DFT results

Task: estimate the PBEsol result for Sc₂Zn₃Si (space group Fmmm).
Answer: volume 16.3 A^3/atom

Task: estimate the HSE06+D3 result for CClF3 (space group Cmc21) (at 4.5 GPa).
Answer: volume 12.9 A^3/atom

Q: What does MACE-MPA-0 (machine-learned potential) give for V₂CrRh₉ (space group P4/mmm)?
A: The volume is 13.9 A^3/atom.

Q: What does SOGGA give for Y₄P₃Bi (space group Pm3̄m) (at 0.5 GPa)?
A: The volume is 23.7 A^3/atom.

Task: estimate the r2SCAN result for chalcopyrite CuInS₂ (at 1.5 GPa).
Answer: volume 20.8 A^3/atom
When CuInS2 (I-42d) at ambient pressure is measured, the volume is 21.22 Å³/atom (diffraction).

Q: What does optPBE-vdW give for SnGe3Si6 (space group Imm2)?
A: The volume is 22.9 A^3/atom.

Task: estimate the PBEsol result for Rb₂GeBr₃Cl₂I (space group Cm).
Answer: volume 32.0 A^3/atom

Task: estimate the SevenNet-l3i5 (machine-learned potential) result for K₂Ti₄O₉ (space group C2/m) (at 16 GPa).
Answer: volume 11.6 A^3/atom

Q: What does r2SCAN give for Ti₈AsP₃Sb₄ (space group I4/mmm)?
A: The volume is 19.0 A^3/atom.

Q: What does HSE06 give for LaY₂O₄ (space group Cmcm) (-1.5% biaxial strain in the (001) plane)?
A: The volume is 14.4 A^3/atom.

Q: What does revTPSS give for CdO (space group Fm-3m) (-1% biaxial strain in the (001) plane)?
A: The volume is 13.1 A^3/atom.
Experimentally, unstrained CdO (Fm-3m) has a volume of 12.95 Å³/atom (diffraction).

Task: estimate the HSE06 result for In₄GaAs₅ (space group I4̄).
Answer: volume 27.2 A^3/atom

Task: estimate the HSE06+D3(BJ) result for HfZr2TiTe8 (space group P2/m) (at 8 GPa).
Answer: volume 23.5 A^3/atom

Task: estimate the LDA result for HfZrAl (space group P6₃/mmc).
Answer: volume 19.1 A^3/atom

Task: estimate the CHGNet 0.3.0+D3(BJ) (machine-learned potential) result for C₅H₆IN₃O₂ (space group P2₁2₁2₁) (at 1 GPa) (remark: doubtful: it relaxed to a cell whose proportions differ from the given one's by over 8%).
Answer: volume 10.8 A^3/atom
Experimentally, C5H6IN3O2 (P212121) at ambient pressure has a volume of 12.28 Å³/atom (173 K, diffraction).

Q: What does PBEsol give for Sr₃MnFeO₇ (space group I4mm)?
A: The volume is 11.9 A^3/atom.

Task: estimate the HSE06 result for wurtzite ZnO (space group P63mc) (+2.4% biaxial strain in the (10-10) plane).
Answer: volume 12.3 A^3/atom
As measured, unstrained ZnO (P63mc) has a volume of 11.90 Å³/atom (298 K, diffraction).

Task: estimate the PBEsol result for SrCa₄Ag₅ (space group P4/mmm).
Answer: volume 25.0 A^3/atom

Q: What does PET-OMat-S (machine-learned potential) give for Fe₆Sc₂N (space group P4/mmm)?
A: The volume is 12.2 A^3/atom.

Task: estimate the PET-OMat-S (machine-learned potential) result for NbCo₄Pt (space group F4̄3m) (+1.5% biaxial strain in the (001) plane).
Answer: volume 12.8 A^3/atom

Q: What does HSE06 give for Mn₂AlB₂ MAB phase (-2% uniaxial strain along [001])?
A: The volume is 8.7 A^3/atom.
When unstrained Mn2AlB2 (Cmmm) is measured, the volume is 9.35 Å³/atom (diffraction).

Q: What does PBEsol give for NaBiZr₂O₆ (space group C2/m)?
A: The volume is 16.5 A^3/atom.

Task: estimate the r2SCAN result for Ag₂Sn₂SiGeSe₈ (space group C2) (-3% biaxial strain in the (010) plane).
Answer: volume 29.0 A^3/atom

Q: What does r2SCAN give for Ga₇N₃As₄ (space group R3m) (at 8 GPa)?
A: The volume is 16.3 A^3/atom.

Task: estimate the PET-OMat-S (machine-learned potential) result for Pb₂MnMoO₆ (space group I4/m) (remark: doubtful: it relaxed to a cell whose proportions differ from the given one's by over 8%).
Answer: volume 13.5 A^3/atom

Q: What does HSE06 give for Al₈PAs₅Sb₂ (space group R3m)?
A: The volume is 24.1 A^3/atom.

Q: What does r2SCAN give for InNbF5 (space group Imma)?
A: The volume is 18.4 A^3/atom.

Q: What does MACE-MPA-0 (machine-learned potential) give for Sc3In3TiSe8 (space group R-3m)?
A: The volume is 26.6 A^3/atom.

Task: estimate the MACE-MPA-0+D3(BJ) (machine-learned potential) result for N (space group P1̄).
Answer: volume 23.5 A^3/atom

Q: What does r2SCAN+D3(BJ) give for C4H8N2Te4 (space group C2/m)?
A: The volume is 15.9 A^3/atom.

Q: What does MACE-MPA-0 (machine-learned potential) give for SnO2 (space group Fd-3m)?
A: The volume is 15.4 A^3/atom.
In the lab, SnO2 (P42/mnm) shows a volume of 11.91 Å³/atom (diffraction).

Task: estimate the r2SCAN+D3(BJ) result for C₅H₄N₂O₃S₂ (space group P1̄) (remark: doubtful: the cell isn't fully relaxed).
Answer: volume 10.8 A^3/atom
As measured, it has a volume of 11.38 Å³/atom (293 K, diffraction).